Within LDA (VWN), NbTa3Si4 [Pmm2] is found to have a calculated VBM–CBM gap of 0.00 eV. Within WC, cubic double perovskite Ba2NbO6Y(110) surface (slab thickness = 8.9 Å) is found to have a calculated VBM–CBM gap of 2.36 eV. When bulk Ba2NbO6Y (Fm-3m) is measured, the band gap is 3.8 eV (powder, diffuse reflectance).